First-principles data

| Formula | Space group | System | Method | Remark | Result | lab value |
|---|---|---|---|---|---|---|
| Ag5CuPt2O8 | C2/m | - | r²SCANh | - | maximum local magnetic moment 0.63 Bohr magnetons; volume magnetization μ0M 0.00 T | - |
| HfRhGe | Pnma, no. 62 | - | DFT-r2SCAN | - | net magnetic moment μ 0.0 μ_B/atom | - |
| ArSi2O4 | F-43m | - | DFT-r2SCAN | - | atomic volume 15 Å³/atom | - |
| Ca4FeSe5 | R-3m, no. 166 | - | DFT-r2SCAN | - | maximum local magnetic moment 3.52 Bohr magnetons; volume magnetization μ0M 0.00 T | - |
| pyrochlore Hg2Ni2OF6 | - | - | a study of an altermagnet's splitting in HSE06 (with r²SCAN+U's k-mesh correction) | from a coarse k-mesh | mean altermagnetic spin-splitting energy calculated with the HSE06 hybrid functional 0.028 eV | - |
| cubic perovskite CsCdF3 | - | - | DFT-HSE06 | - | net magnetic moment μ 0.0 μ_B/atom | - |
| Sr5CaAl2O8F2 | Fmm2, no. 42 | - | DD-r²SCANH with spin-orbit coupling | - | bandgap difference (lowest direct − fundamental, DD-r2SCANH) 0.42 eV | - |
| LuBiO4 | I-4m2, no. 119 | - | DFT-HSE06 | - | net magnetic moment μ 0.0 μ_B/atom | - |
| Rb2CuFeCl6 | P-3m1, no. 164 | - | r²SCAN+rVV10 | - | atomic volume 24 Å³/atom | - |
| LiRe2O6 | P42/mnm | - | DFT-r2SCAN | - | net magnetic moment μ 0.0 μ_B/atom | - |
| LiLuSn | F-43m, no. 216 | spin-restricted | DFT-r2SCAN | - | theoretical density 7.44 g/cm^3; E_coh 3.49 eV/atom; total DOS at the Fermi energy 0.12 per eV per atom | - |
| CsCoF4 | P4/nmm, no. 129 | - | r²SCAN+U | - | computed minimum direct band gap 2.82 eV | - |
| Ni3O2(AsO4) | P-1 | - | r²SCAN+U | the magnetic order is undecided | net magnetic moment μ 0.0 μ_B/atom | - |
| Ce2Ir6B3 | P-6m2, no. 187 | - | DFT-PBE | - | atomic volume 14 Å³/atom | - |
| CsPd2As2 | P4/mmm, no. 123 | - | DFT-r2SCAN | - | theoretical density 6.35 g/cm^3; E_coh 3.37 eV/atom; total DOS at the Fermi energy 0.84 per eV per atom | - |
| TlUS3 | Pnma, no. 62 | - | r²SCAN+rVV10 | - | theoretical density 6.70 g/cm^3; E_coh 4.72 eV/atom | - |
| TaON | C2/m, no. 12 | - | DFT-PBE | - | computed VBM–CBM gap 2.2 eV | band gap 2.03 eV (powder, optical) |
| Sr2RhAg | Fm-3m, no. 225 | - | DFT-r2SCAN | - | net magnetic moment μ 0.0 μ_B/atom | - |
| K3TaTe4 | P-421c | - | DFT-PBE | - | atomic volume 41 Å³/atom | - |
| Al2Si2O5(OH)4·H2O | P1 | - | r²SCAN+rVV10 | - | theoretical density 2.35 g/cm^3; E_compound − E_competing phases 23 meV per atom; E_coh 5.22 eV/atom | - |
| Li2ZrI6 | R-3, no. 148 | - | HSE06+D3 | - | computed VBM–CBM gap 2.5 eV | - |
| Cs2FeO(AsO4) | Ama2, no. 40 | - | r²SCAN+U | - | atomic volume 22 Å³/atom | - |
| orthorhombic perovskite CuSeO3 | - | bands: r2scan | constrained RPA (on r²SCAN's bands without spin) | - | on-site Coulomb repulsion U in the frontier d bands from constrained RPA 2.0 eV; cRPA U/W ratio of the frontier d bands 2.81; ion-to-ion electron-transfer cost over the orbitals' spread due to hopping 3.93 | - |
| YNiGe2 | Cmcm, no. 63 | - | DFT-r2SCAN | - | theoretical density 6.91 g/cm^3; E_compound − E_competing phases -16 meV per atom; E_coh 4.88 eV/atom; total DOS at the Fermi energy 0.40 per eV per atom | - |
| Zn2SnS4 | I-42m | - | DD-r²SCANH with spin-orbit coupling | - | bandgap difference (lowest direct − fundamental, DD-r2SCANH) 0.00 eV | - |
| Au2ThF6 | Ibam, no. 72 | - | r²SCAN+rVV10 | - | theoretical density 7.46 g/cm^3; E_compound − E_competing phases 186 meV per atom; E_coh 4.82 eV/atom | - |
| La8Y4Pd2In3 | I4/mmm, no. 139 | - | DFT-r2SCAN | - | atomic volume 31 Å³/atom | - |
| Co4Cr16O39 | Pmm2, no. 25 | - | r²SCAN+U | - | theoretical density 5.00 g/cm^3; E_compound − E_competing phases 67 meV per atom; total DOS at the Fermi energy 0.18 per eV per atom | - |
| BeGeP2 | I-42d, no. 122 | - | DD-RSH-CAM with spin-orbit coupling | - | computed VBM–CBM gap 1.7 eV | - |
| KBH3 | R-3m, no. 166 | - | DFT-r2SCAN | - | enthalpy of formation -0.4 eV/atom | - |
| Ba5PHF8 | P4mm | - | derived from G0W0 from HSE06 | - | G0W0 correction to the HSE06 band gap 1.23 eV | - |
| GdRh2Pb | Fm-3m, no. 225 | - | DFT-r2SCAN | - | theoretical density 12.43 g/cm^3; E_compound − E_competing phases 29 meV per atom; E_coh 4.98 eV/atom; total DOS at the Fermi energy 0.48 per eV per atom | - |